First-principles data

Ni2InSb (Pmma)
functional: PET-OMat-S (machine-learned potential)
atomic volume: 17 A^3/atom

CuIn4Ni (I422, #97)
functional: DFT (PBEsol)
atomic volume: 18 A^3/atom

In4SSeTe2 (P3m1, #156), +0.5% strain applied along the [11-20] axis
functional: PBE+D3
atomic volume: 33 A^3/atom

C4Nb3Ti3 (P-3m1, #164), at a pressure of 10 GPa
functional: r2SCAN meta-GGA
atomic volume: 12 A^3/atom

monoclinic BaBiO3 (C2/m)
functional: MACE-MPA-0 (machine-learned potential)
atomic volume: 17 A^3/atom
expt.: volume = 16.42 Å³/atom (diffraction)

Al3B2N6Y (Cm, #8)
functional: PET-MAD-S 1.6 (machine-learned potential)
atomic volume: 11 A^3/atom

LiAgTa2O6 (R3)
functional: SevenNet-0+D3(BJ) (machine-learned potential)
atomic volume: 12 A^3/atom

ScAlO3 (R32), +1% uniaxial strain along [0001]
functional: DFT (PBEsol)
atomic volume: 10 A^3/atom
expt.: unstrained ScAlO3 (Pnma): volume = 9.30 Å³/atom (diffraction)